Calculated properties

Compound, Space group, Case, Theory, Remark, Result, experiment
Bi2Sb2SeSTe4, P2/m, -, r²SCAN+D3(BJ), -, calculated VBM–CBM gap 0.36 eV, -
GeSiO4, I41md, +2% uniaxial strain along [110], evGW@r²SCAN, -, "calculated direct gap E_g,dir 6.656 eV", -
WZ aluminium arsenide, -, -, r2SCAN meta-GGA, -, average volume per atom 22.9 Å^3/atom, AlAs (F-43m): volume = 22.67 Å³/atom (diffraction)
Pb5Se4Te, Immm, -, rev-vdW-DF2, -, m_h* (harmonic average over directions) 0.115 mₑ, -
TaSi2C3, P3m1, -, r2SCAN meta-GGA, without LO-TO splitting, top zone-centre optical mode 801 cm-1, -
InGa5As6, P31m, +1.5% uniaxial strain along [11-20], r2SCAN meta-GGA, -, E(ε) − E(0) 1.871 meV atom⁻¹; uniaxial stress (tension positive) 1.689 GPa, -
HgSnSeTe, P3m1, on the lattice of HgZnSeTe, MS-PBEl, -, density of electronic states g(E) within roughly 0.4 eV on either side of the Fermi level 0.218 states/eV per atom, -
CsScGeBr6, P312, at 2 GPa, MS2, -, average volume per atom 34.1 Å^3/atom, -
Nb3ZnPt4, I4/mmm, -, r²SCAN+SOC, -, E_f -0.55 eV/atom, -
La2ZnO2, I4/mmm, -, vdW-DF-cx, -, density of electronic states g(E) within roughly 0.2 eV on either side of the Fermi level 0.530 states/eV per atom; arithmetic mean of the Voigt and Reuss shear moduli 29.76 GPa; Young's modulus (Voigt–Reuss–Hill average) 77.51 GPa; C11 118.9 GPa; C12 48.04 GPa; C13 42.88 GPa, -
Sr2ZnO2Br2, C2/m, -, HSE06 hybrid DFT, -, calculated VBM–CBM gap 5.09 eV, -
Y3Cu2Ag, P4/mmm, -, GGA-PBEsol, -, average volume per atom 21.0 Å^3/atom, -
PbSn4Se5, C2/m, -, GGA-PBEsol, -, bulk modulus 55 GPa, -
AgInSeTe, I212121, -, GGA-PBEsol, -, E_f -0.28 eV/atom, -
NbCoSi, P4/nmm, -, MACE-MPA-0 (machine-learned potential), -, "C44 109.8 GPa; Poisson's ratio ν_H in the Hill approximation 0.277; speed of sound (longitudinal, polycrystalline) 6.777 km s⁻¹; transverse sound velocity v_t of the polycrystalline aggregate 3.764 km s⁻¹; Debye characteristic temperature from elastic data 522.8 K", -
Ti3W2V, P4/mmm, -, GGA-PBEsol, not the ground state; doubtful, "C33 227.9 GPa; C44 36.45 GPa; Poisson's ratio ν_H in the Hill approximation 0.405; speed of sound (longitudinal, polycrystalline) 4.758 km s⁻¹; transverse sound velocity v_t of the polycrystalline aggregate 1.906 km s⁻¹; Debye characteristic temperature from elastic data 259.2 K", -